In experiments on unstrained SiO2 (P42/mnm), the optical gap is 8.75 eV (single crystal, 290 K, optical absorption threshold). When silica (Imma) (+1.6% biaxial strain parallel to (100), zero out-of-plane strain) is calculated with HSE06@PBE, the calculated lowest direct band-gap energy E_dir is 7.077 eV.
We ran DFT (PBE) on O8Sn3Zr (P2) and found that its cell volume per atom is 12.5 Å^3/atom.
When ordered Ge0.5Si0.5O2 (Cmmm) (+2% biaxial strain parallel to (100), zero out-of-plane strain) is calculated with DFT (PBEsol), the ΔE vs. the undeformed cell is 13.99 meV per atom and the mean in-plane stress (negative in compression) is 13.00 GPa.
We ran HSE06 hybrid DFT on a 2D sheet of S4SbScSn and found that its calculated lowest direct band-gap energy E_dir is 1.273 eV.
We ran DFT (PBE) on ZrZn2 (Fd-3m) (on the lattice of TaZn2) and found that its average nearest-neighbour interatomic distance is 2.656 angstrom and its mean Zr-site bond distance (CN = 16) is 2.977 angstrom.
When ordered Sn0.5Si0.5O2 (F-43m) is calculated with GW (G0W0 from PBE), the calculated lowest direct band-gap energy E_dir is 5.878 eV.
When a 2D sheet of Sb2SeTe2 is calculated with DFT (PBEsol) (remark: without LO-TO splitting), the maximum zone-center phonon frequency (no LO-TO splitting) is 186 cm-1.
We ran DFT (PBE) on ordered Ta0.5Nb0.5N (Pm) (+1% (001) biaxial strain) and found that its density of states within about 0.4 eV of the Fermi energy is 0.085 states/eV per atom, its ΔE vs. the undeformed cell is 4.707 meV per atom and its mean in-plane stress (negative in compression) is 7.032 GPa.